DFT-PBEsol run on Cu2InSn (space group Pmmn), started as P21/m finished: density of electronic states g(E) within roughly 0.2 eV on either side of the Fermi level = 0.341 states/eV per atom, E − E(Pmmn) = 0.00 meV per atom
MACE-MPA-0 (machine-learned potential) run on O'3-NiNaO2, (001)-plane biaxial strain: +0.75% finished: volume = 10 Å3/atom [experimental value: unstrained NiNaO2 (C2/m): volume = 9.98 Å³/atom (diffraction)]
DFT-PBEsol run on MoHfBa2O6 (space group #225) finished: theoretical electronic band gap = 0.0 eV
SCAN run on AlHgCsCl6 (space group #149) finished: heat of formation = -1.5 eV per atom